First-principles data

rev-vdW-DF2 predicts that atomic oxygen adsorbed on ruthenium (10-15) with oxygen preadsorbed at 5.9 atoms/nm² (1.69 nm² cell) (remark: the search may have missed a lower arrangement of the layer) has a smallest bond length between O of the adsorbate and Ru of the surface of 1.99 Å.

ωB97M-V/SMD//B3LYP-D4 predicts that B–O bond rupture in the monoanion [BF(OH)2-OH]⁻ on reaction with HF in aqueous medium (3 further explicit waters, etchant at 1 mol/L, dissociative path) (remark: this method missed its lab check; the change with temperature is unreliable) has a Gibbs free energy barrier at 80 °C (largest rise from the reactants or any preceding minimum) of 36.7 kJ mol⁻¹ and a common logarithm of the transition-state theory (TST) rate per bond per second in 1 molar etchant at 80 °C of 7.4.

r2SCAN-D4/SMD//B3LYP-D4 gives the aqueous cleavage of the Si-Si bond of Si(SiH3)2(OH)-SiH3 (a cluster model of silicon) by water (6 further explicit waters, in pure water, associative path) (remark: this method missed its lab check; the change with temperature is unreliable) a log10 of the Eyring rate constant per bond (s⁻¹) in pure water at 80 °C of -1.3 and a log10 of the Eyring rate constant per bond (s⁻¹) in pure water at 160 °C of -0.6.

r2SCAN+rVV10 gives a surface Ru atom (bonded to 6 Al and 4 Ru, and to O of the adsorbate; 0.1 Å above the adsorbate-free surface's top heavy atom) beside intact adsorbed WOCl4 on clean RuAl(110) (coverage 1.00 per nm²) (remark: at best metastable, as a reacted form is lower) a minimum Ru–Al bond length of 2.54 Å, a max. Ru-Al bond distance of 2.64 Å, a length of the shortest ruthenium–ruthenium bond of 2.98 Å, a longest Ru–Ru bond length of 3.08 Å and a d(Ru–O_ads) of 2.28 Å.

r2SCAN+rVV10 predicts that a gain peak (mostly the O-C stretch of CH3 bonded to O) in the infrared difference spectrum (after less before, reacting groups only, field normal to the surface, 20 cm-1 line width) of the step Si-H* + Si(nPr)(OMe)3 → Si-Si(nPr)(OMe)2* + MeOH on Si(100)-(2×1)-H phase with all dimers doubly occupied as H–Si–Si–H (1.2 nm² cell) (remark: not checked against measurements; this method's intensities are noisy on Si and Ge, and weak ones by twofold or more; the product may have lower forms) has an IR intensity gain per cell, expressed as a single line of equal peak height of 40 km/mol.

r2SCAN predicts that a Ga atom (bonded to 4 O at 1.83 to 1.88 Å) (the lower in coupling of 2 such) in amorphous InGaZnO4 quenched at 3 K/ps (defect-free, quenched sample 8) (remark: such values missed their lab check; a learned potential made the glass) has a ⁷¹Ga NMR quadrupolar coupling parameter C_Q of -15.5 MHz and an electric field gradient asymmetry parameter of 0.87.

CCSD(T)//PBE0-D3(BJ) gives the gas-phase reaction AsH2(OtBu) → AsH + tBuOH (remark: not checked against measurements; the products need a change of spin) an enthalpy of activation at 298 K (one step) of 200.2 kJ mol⁻¹.

r2SCAN+SOC gives LuOs2 (space group P63/mmc) (remark: not checked against measurements) a λ of 1.07, a λ_tr along the a axis of 1.05, a c-axis transport electron–phonon coupling constant of 1.06 and an ω_ln (log-averaged phonon frequency) of 12.2 meV. As measured, it has an electron–phonon coupling constant of 0.59 (hexagonal Laves C14, MgZn2-type, by McMillan's formula, heat capacity with McMillan inversion).

PBEsol on rescaled r2SCAN geometries (VASP) gives substitutional Ca on the Ga sublattice at an anti-phase boundary on (110) in cubic GaAs (space group F-43m, cubic) (after sliding sideways from the ideal structure, charge -1, relative to its site in the bulk) (remark: not checked against measurements; the reference site may not be converged) an E_site at d = 0.9 Å from the fault center (neighbors: 1 Ga, 3 As) of 0.764 eV and a relative energy of the site adjacent to 4 arsenic atoms at a distance of 3.0 Å from the middle of the fault of -0.241 eV.

LAK with a full core hole on r2SCAN geometries gives an O atom (neighbours Ga at 1.90 Å (which has 5 O), Zn at 1.91 Å (5 O), In at 2.08 Å (5 O); 2.57 Å from the defect) at an O vacancy (charge +2; the missing O was bonded to 3 In and 1 Zn; nearest metals In at 2.4 Å, In at 2.5 Å, In at 2.6 Å, Zn at 2.8 Å and In at 3.5 Å) in a-InGaZnO (In:Ga:Zn = 3:1:2) (1 eV broadening, energy scale calibrated to ZnO's measured peak) (remark: not checked against measurements; a learned potential made the glass) an O K-edge absorption intensity at the top of peak 1 of 3 (as a cross section) of 1.14 Mb, an O K-edge absorption cross section at the 2nd of 3 peaks of 0.59 Mb and an O K-edge XAS peak height (absolute cross section, 3rd of 3 peaks) of 0.47 Mb.

DD-RSH-CAM gives Cl_i in periclase (MgO) (remark: a lower state may be missing; a further charge may be stable; this method missed its lab check) a lowest stable charge state of -1 e.

rev-vdW-DF2 gives the reaction AlCpCl* → AlCl* + (Cp)* on Al/Co-terminated CoAl(110) (remark: this method missed its lab check) an activation energy from the adsorbed reactant of 0.44 eV.